Calculated properties

BPd₅ in P2₁/c, Brᵢ center by DFT (r2SCAN) -> volume change on inserting one Br atom 27.5 Å^3, change in total cell magnetisation on addition of one bromine atom 0.00 Bohr magnetons
Ag₁₇AsPt₉ in R3m by DFT (r2SCAN) -> formation enthalpy -0.05 eV/atom
La₂N₆SrTa₂ in I4/mmm by DFT (r2SCAN) -> mean atomic volume 15.4 A^3/atom
AgNiTi₄ in P4/mmm, (103)-oriented surface, slab: large by RPBE -> RPBE-calculated hydrogen adsorption energy ΔE_H* -1.01 eV
BiGd₂N in P4/nmm by DFT (r2SCAN) -> elongation of the Wulff shape 1, flatness of the equilibrium crystal shape 2.08, dominant facet family's share of the equilibrium crystal shape (ECS) area 52 %, area-weighted mean surface energy from the Wulff construction 0.62 J/m², ΔEf (5 nm particle) -1.288 eV/atom, equilibrium crystal shape (ECS) sphericity Ψ 0.80
MoNTa in P4/nmm by DFT (r2SCAN) -> mean atomic volume 12.3 A^3/atom; vs measured: volume 12.34 Å³/atom (diffraction)
Ba₂O₅Y₂ in C2/m by an optimally tuned hybrid (PBE-based, with a spin-orbit correction) -> calculated smallest vertical gap minus fundamental gap at the optimally tuned hybrid level 0.18 eV
Fe2P-type Pd₂Si by DFT (PBEsol) -> G-modulus 56 GPa, elastic modulus 155 GPa
K₃NbTe₄ in I4̄3m by r²SCAN+rVV10 -> formation enthalpy -0.94 eV/atom
La5MgIn3 in P63/mcm by DFT (r2SCAN) -> theoretical density 6.10 g/cm³, energy above the lowest-energy combination of other phases 40 meV per atom, cohesive energy (E_coh) 3.65 eV/atom, density of states at the Fermi level 0.68 per eV per atom
Ge₄ScTi in Amm2 by DFT (r2SCAN) -> formation enthalpy -0.49 eV/atom
Ga₂GeN₄Zn in Pmn2₁ by DD-RSH-CAM -> calculated electronic band gap from the dielectric-dependent range-separated hybrid DD-RSH-CAM 3.75 eV; vs measured: Ga2GeN4Zn (alloy, P63mc): band gap 3.02 eV
N₅Ti₈ in P4̄m2, (100)-oriented surface by DFT (r2SCAN) -> surface energy γ 1.80 J/m²
Cu2MgSiS4 in Pmn21, (110) surface by r²SCAN+rVV10 -> surface energy γ 0.53 J/m²
F₃Ir in R3̄c by r²SCAN+rVV10 -> theoretical density 8.77 g/cm³, energy above the lowest-energy combination of other phases -54 meV per atom, cohesive energy (E_coh) 4.07 eV/atom
Ca₄Cu₃P₅Zn₂ in P6₃/mmc by r²SCAN+rVV10 -> calculated energy band gap 0.09 eV
CaO₃Si in P2₁/c by DFT (r2SCAN) -> ε_elec from r2SCAN 2.88
SnNb2O6 in C2/c by hybrid DFT (HSE06) -> calculated Eg (direct) 2.77 eV, calculated band gap including spin-orbit coupling 2.65 eV, theoretical density 5.69 g/cm³, energy above the lowest-energy combination of other phases -7 meV per atom; vs measured: optical gap 2.3 eV (powder, diffuse reflectance)
CaLa₇N₁₆O₈Ta₈ in P1, (010)-oriented surface by DFT (r2SCAN) -> surface energy γ 1.60 J/m²
Cs₂P₄SnZn₃ in Cm by r²SCAN+rVV10 -> mean atomic volume 24.9 A^3/atom
CuInTeS in I212121 by r²SCAN+rVV10 -> formation enthalpy -0.44 eV/atom
ScIr5 in Cmmm by DFT (r2SCAN) -> theoretical density 18.80 g/cm³, energy above the lowest-energy combination of other phases 56 meV per atom, cohesive energy (E_coh) 7.03 eV/atom, density of states at the Fermi level 0.82 per eV per atom
CsHgTe₃Y in Cmcm, temperature: 300, doping: 20 by scattering in proportion to the density of states in r²SCAN with spin-orbit coupling -> S (n-type, 10²⁰ cm⁻³, 300 K, τ ∝ 1/DOS) -24 μV K⁻¹, p-type Seebeck coefficient S (10²⁰ cm⁻³, 300 K, DOS-proportional scattering) 34 μV K⁻¹
Rb3NaW2O8 in P-3m1 by DFT (r2SCAN) -> formation enthalpy -2.36 eV/atom